r²SCAN predicts that V$_6$CrRu in #65 (at 5 GPa) has a DOS within ~0.2 eV of E$_F$ of 1.055 states/eV per atom.
LAK gives TaRh in #65 a calculated band gap E$_g$ of 0.0 eV. As measured, TaRh (phase not stated) has a band gap of 0 eV (a metal, no gap).
PBEsol predicts that SrInGaO4 in Imma (on the lattice of BaInGaO4) has an electron effective mass of 0.26 m₀.
MACE-MPA-0 (machine-learned potential) predicts that Ag$_{12}$Sn$_2$BiAs in #139 (remark: without LO-TO splitting) has a highest-frequency Γ mode without LO–TO splitting of 122 1/cm.
HSE06 predicts that PtCu5Co4 in P3m1 has a net spin moment of 0.7 Bohr magnetons per atom.
rVV10 gives C12F8N4S2 in C2/m (at 1.5 GPa) (remark: doubtful: the gap is so narrow that the bands may be inverted) an electron effective mass of 1.57 m₀.
PBEsol gives Ta$_3$PdNi$_2$ in #123 a formation enthalpy of -0.2 eV atom⁻¹.
GFN1-xTB (tight binding) predicts that WPt$_3$S$_8$ in #12 has a DOS within ~0.4 eV of E$_F$ of 0.293 states/eV per atom.
LDA gives Pt$_3$AgAu in #8 (R3m order) a DOS within ~0.4 eV of E$_F$ of 0.909 states/eV per atom.
HSE06+D3 gives CSe2 in P42/mnm (at 1 GPa) a V/N of 29 Å³/atom.
r²SCAN predicts that Ag$_2$Bi$_2$ZrO$_4$Se$_2$ in #139 (+0.75% biaxial strain in the (001) plane) (remark: doubtful) has an optical constant k at λ = 589 nm of 0.928.
HSE06 predicts that 2H-InAgO$_2$ in #194 has a C33 of 317.2 GPa, a C44 of 11.63 GPa and a Poisson's ratio from the Hill-averaged bulk and shear moduli of 0.372.
PBEsol gives Nb$_5$W$_4$ in #139 (-0.5% biaxial strain in the (001) plane) a calculated band gap E$_g$ of 0.0 eV.
HSE06 gives NaMoTl$_2$F$_6$ in #225 a unit-cell parameter a of 8.708 Å, a ρ of 6.455 g/cm^3 and an average nearest-neighbor distance of 2.285 Å. Measurements on NaMoTl2F6 (Fm-3m) find a = 8.649 Å (diffraction) and a density of 6.45 g/cm³ (elpasolite, powder).
PET-OMat-S (machine-learned potential) gives Ag$_4$In$_3$Sn$_3$ in #156 a V/N of 25 Å³/atom.
LDA predicts that CaPt$_3$Si$_2$ in #191 (remark: doubtful: it includes the strain energy of another functional's geometry) has a formation enthalpy of -0.9 eV atom⁻¹.
PET-MAD-S 1.6 (machine-learned potential) predicts that Sr2Cu3O5 in Immm (-0.75% biaxial strain in the (001) plane) has a strain energy of 0.961 meV per atom and a mean in-plane normal stress in the tension-positive convention of -1.708 GPa.
HSE06 gives TaV$_2$Mo$_3$ in #139 a formation enthalpy of -0.1 eV atom⁻¹.
SCAN+rVV10 predicts that Na$_2$ScCoO$_4$ in #10 has a V/N of 10 Å³/atom.
HSE06 gives Ti2RuNi2Si5 in P4/mmm a DOS within ~0.4 eV of E$_F$ of 0.352 states/eV per atom.
rev-vdW-DF2 gives Ta$_3$P$_4$ in #71 a DOS within ~0.2 eV of E$_F$ of 0.429 states/eV per atom.
PBEsol gives Ba$_2$SrInO in #123 a DOS within ~0.2 eV of E$_F$ of 0.701 states/eV per atom, a G$_H$ of 21.86 GPa, a polycrystalline Young's modulus (Hill) of 55.01 GPa, a C11 of 62.66 GPa, a C12 of 16.17 GPa and a C13 of 30.46 GPa.
HSEsol+SOC predicts that CaLaSe2 in P4/mmm (-0.75% biaxial strain in the (001) plane) has a DOS within ~0.2 eV of E$_F$ of 0.243 states/eV per atom, an average electron speed at the Fermi level of 9.168 10⁵ m/s, a strain energy of 1.736 meV per atom and a mean in-plane normal stress in the tension-positive convention of -1.439 GPa.
PBEsol gives Ba$_3$Lu$_2$S$_6$ in #139 a formation enthalpy of -2.1 eV atom⁻¹.
r²SCAN gives ZnTiF$_6$ in #225 a V/N of 15 Å³/atom.
r²SCAN gives HfN in P-62m (-1.5% biaxial strain in the (0001) plane) (remark: doubtful: the average over energy may be far from the value at the Fermi level itself, and can even change the other way) a DOS within ~0.2 eV of E$_F$ of 0.478 states/eV per atom.
PBEsol gives BaBi$_2$O$_6$ in #162 a G$_H$ of 30.75 GPa, a polycrystalline Young's modulus (Hill) of 81.13 GPa, a C11 of 154.3 GPa, a C12 of 83.99 GPa and a C13 of 44.10 GPa.
LDA gives B6NP5 in Pmm2 (-1.5% biaxial strain in the (001) plane) a reciprocal of the direction-averaged inverse hole effective mass of 0.292 m₀.
HSE06 gives CaAu$_4$Bi$_2$ in #166 (remark: doubtful: it includes the strain energy of another functional's geometry) a formation enthalpy of -0.2 eV atom⁻¹.
WC gives ordered MgS$_{0.5}$Te$_{0.5}$ in #26 a calculated band gap E$_g$ of 2.0 eV.
r²SCAN predicts that CoPt2Cu in P4/mmm has a V/N of 13 Å³/atom.
PBEsol predicts that Hf$_4$Ru$_3$Co in #47 (+1% biaxial strain in the (001) plane) has a calculated band gap E$_g$ of 0.0 eV.